{"formula": "ordered Ba0.5Ca0.5TiO3", "sg": "Amm2", "case": "+2% (001) biaxial strain", "xc": "rigid-ion Morse (force field)", "remark": "doubtful", "volume [Å³/atom]": 12.5}
{"formula": "orthorhombic ZnSb", "sg": "Pbca", "case": "ε_[100] = -2%, uniaxial", "xc": "r2SCAN meta-GGA", "volume [Å³/atom]": 24.2, "lab value": "unstrained ZnSb (Pbca): volume = 24.41 Å³/atom (diffraction)"}